Simulation summary

At the PBE+D3(BJ) level, 1T-HfS2 (P-3m1) (-1% uniaxial strain along [11-20]) shows a lattice constant a of 3.594 Å, a lattice constant c of 5.764 Å, a density of 6.284 g/cm³, a mean distance to the nearest neighbour of 2.530 Å, a shortest distance from S to its first shell of neighbours of 2.530 Å and a longest distance from S to its first shell of neighbours of 2.538 Å. In the lab, unstrained HfS2 (1T layered, P-3m1) shows a = 3.63, c = 5.86 Å. In the lab, unstrained HfS2 (hexagonal, P-3m1) shows a density of 6.03 g/cm³ (theoretical density). At the DFT (PBEsol) level, HfZrVN3 (Imm2) shows a lattice constant a of 3.117 Å, a lattice constant b of 4.432 Å, a lattice constant c of 9.312 Å, a density of 9.363 g/cm³, a mean distance to the nearest neighbour of 2.169 Å and a shortest distance from N to its first shell of neighbours of 2.154 Å.